First-principles data

## Ga2PAs in P-4m2
GGA-PBE results
m_h* (harmonic average over directions): 0.116 mₑ

## MgSiN2 in R3m, on the lattice of MgGeN2
MACE-MPA-0 (machine-learned potential) results
G_Hill: 48.68 GPa
E_VRH: 122.7 GPa
C11: 145.9 GPa
C12: 75.70 GPa
C13: 26.84 GPa
C33: 218.8 GPa
experiment: unstrained MgSiN2 (Pna21): shear modulus 113 GPa (powder), Young's modulus 281 GPa (ceramic)

## Ni2GeSi in Pmn21, +3% biaxial strain in the (001) plane
PET-MAD-S 1.6 (machine-learned potential) results
atomic volume: 12.9 Å^3/atom

## In2GaPAs2 in Imm2, +0.5% biaxial strain in the (100) plane
GGA-PBE results
lowest ω_opt(Γ) (< 0 if imaginary): 50.76 1/cm

## Hf2TaGeO8 in Pmm2, no. 25, at 3 GPa
MACE-MPA-0 (machine-learned potential) results
atomic volume: 10.8 Å^3/atom

## HfTiN2 in P-6m2, no. 187, on the lattice of HfZrN2
revPBE results
remark: doubtful
mean carrier speed at the Fermi energy: 3.493 10⁵ m/s

## arsenic telluride, sheet, +1.5% uniaxial strain along a shortest lattice vector, other dimensions held
GGA-PBEsol results
calculated E_g^dir: 0.801 eV

## Ba3Ti2SnO9 in Cmmm
GGA-PBEsol results
lattice constant a: 5.692 Å
length of lattice vector b: 17.08 Å
unit-cell parameter c: 4.038 Å
density: 6.518 g cm⁻³
mean NN distance: 2.148 Å
min. Ba–1NN distance: 2.764 Å

## MoCo in P4/mmm, no. 123
LDA results
remark: without LO-TO splitting
top zone-centre optical mode: 241 1/cm

## cubic perovskite cadmium zirconate
GGA-PBE results
remark: doubtful: it includes the strain energy of another functional's geometry
formation energy per atom: -2.14 eV atom⁻¹

## Mg4PCl5 in P-62m, no. 189
PET-OMAD-S (machine-learned potential) results
C44: 17.67 GPa
Hill-averaged Poisson ratio: 0.357
isotropic aggregate V_P: 4.919 km/s
transverse acoustic velocity v_T in polycrystalline form: 2.319 km/s
Θ_D (elastic): 268.9 K

## Ti2TaVSi4 in Pmmm, no. 47, -1.5% uniaxial strain along [010]
r²SCAN results
maximum distance from Ta to its first-shell neighbors: 2.894 Å
mean lateral strain ε_lat: 0.337 %

## Si4GeC3 in P-43m, no. 215, +2% biaxial strain in the (001) plane
CHGNet 0.3.0 (machine-learned potential) results
strain energy E_s: 4.905 meV atom⁻¹
mean biaxial stress (tension positive): 3.119 GPa

## B4N3P in P-6m2, no. 187
rev-vdW-DF2 results
K_0: 108 GPa

## PdAg2Cu3Sn2 in Pm
PET-MAD-S 1.6 (machine-learned potential) results
K_0: 106 GPa

## Ca3WO6 in R-3
r²SCAN results
atomic volume: 14.0 Å^3/atom
experiment: Ca3WO6 (P21/c): volume 12.91 Å³/atom (diffraction)

## LaTiNS2 in I2_12_12_1, no. 24
MACE-MPA-0 (machine-learned potential) results
remark: without LO-TO splitting
top zone-centre optical mode: 597 1/cm

## ZrNbMo2Si4 in Pmmm, no. 47
GGA-PBE results
remark: doubtful: it includes the strain energy of another functional's geometry
formation energy per atom: -0.20 eV atom⁻¹

## PdTa2S4Se2, sheet, +0.5% biaxial strain in its plane
PET-OMAD-S (machine-learned potential) results
strain energy E_s: 0.536 meV atom⁻¹
mean in-plane stress (σ_xx + σ_yy)/2 (negative in compression): 0.511 N/m

## Pb2CoZnS4 in P4/mmm, no. 123, at 3 GPa
BLYP results
magnetization M: 0.18 μ_B/atom

## Nd2CuO4-type La2PdO4, at 2 GPa
r²SCAN results
lattice constant a: 4.052 Å
unit-cell parameter c: 12.47 Å
density: 7.273 g cm⁻³
mean NN distance: 2.226 Å
min. La–1NN distance: 2.376 Å
maximum distance from La to its first-shell neighbors: 2.376 Å
experiment: La2PdO4 (I4/mmm) at ambient pressure: a = 4.055, c = 12.62 Å (powder), density 7.177 g/cm³ (powder, X-ray)

## cassiterite (tin dioxide), +1% biaxial strain in the (110) plane
LDA results
remark: without LO-TO splitting
top zone-centre optical mode: 732 1/cm
experiment: unstrained SnO2 (rutile, P42/mnm): highest zone-centre phonon 776 cm⁻¹ (single crystal, B2g, Raman)

## Mn2AsPS6, sheet, +1.5% biaxial strain in its plane
r²SCAN results
mean NN distance: 2.257 Å
distance between the outermost atomic planes: 3.033 Å
min. Mn–1NN distance: 2.419 Å
maximum distance from Mn to its first-shell neighbors: 2.626 Å

## LaAsO4 in Cmc21
GGA-PBE results
formation energy per atom: -2.21 eV atom⁻¹
experiment: LaAsO4 (P21/c): formation enthalpy -1556.9 kJ/mol (298 K)